Simulation summary

1. Sr4BiMoH4 (Cmmm): HISS magnetic moment per atom 0.5 μB per atom
2. ordered Ga0.5Al0.5N (R3m), (0001) plane strained biaxially by +1%: DFT (PBEsol) (remark: without LO-TO splitting) top zone-centre optical mode 700 cm-1
3. Fr2PIBr4 (I4mm): r²SCAN+SOC E_form -1.2 eV/atom
4. Cu4AlSn (F-43m): r2SCAN meta-GGA (remark: doubtful) electronic DOS in a window of about ±0.2 eV centered on the Fermi energy 0.266 states/eV per atom
5. BaPd2Al3 (P6/mmm): DFT (PBEsol) V/N 20 Å³ per atom
6. CsAg2TlCl4 (P2/m): r2SCAN meta-GGA E_form -1.1 eV/atom
7. Ti3In3Al2 (P-62m): DFT (PBEsol) electronic DOS in a window of about ±0.2 eV centered on the Fermi energy 0.863 states/eV per atom, G_Hill 67.74 GPa, aggregate Young's modulus Y (VRH) 165.9 GPa, elastic stiffness constant C11 167.4 GPa, elastic stiffness constant C12 59.76 GPa, elastic stiffness constant C13 67.22 GPa
8. CdAg6Al (P4/mmm): PET-MAD-S 1.6 (machine-learned potential) lowest q = 0 optical phonon frequency ν_opt (minus sign if imaginary) 58.65 cm-1
9. Mn2RuAl2Ga (I4mm): optB88-vdW magnetic moment per atom 0.8 μB per atom
10. ordered Ga0.25Al0.75N (P-43m), (001) plane strained biaxially by +1.5%: LAK total energy per atom referenced to zero strain 4.328 meV atom⁻¹, mean in-plane stress σ_∥ (positive = tensile) 4.345 GPa
11. Mg2SrBr6 (P-62m): DFT (PBEsol) E_form -1.6 eV/atom
12. Ca4ZnCdAs4 (Cm): r2SCAN meta-GGA E_form -1.1 eV/atom
13. In4AlN2As3 (R3m), fixed Ga4AlN2As3 cell: HSE06 hybrid DFT electronic DOS in a window of about ±0.2 eV centered on the Fermi energy 0.074 states/eV per atom
14. beta-Bi2O3: r2SCAN meta-GGA cell length a 7.851 Å, lattice constant c 5.635 Å, mass density 8.911 g/cc, average distance from each atom to its closest neighbor 2.113 Å [experiment: a = 7.73, c = 5.659 Å (diffraction), density 9.14 g/cm³ (β, tetragonal)]
15. Sn4Zn2S3Se3 (P3m1): r2SCAN meta-GGA calculated band gap 0.4 eV
16. Pd3TeS5 (Cm): r²SCAN+D3(BJ) mass density 5.910 g/cc, average distance from each atom to its closest neighbor 2.413 Å, cell length a 11.79 Å, b 3.617 Å, lattice constant c 8.030 Å, conventional unit-cell parameter β 95.01 deg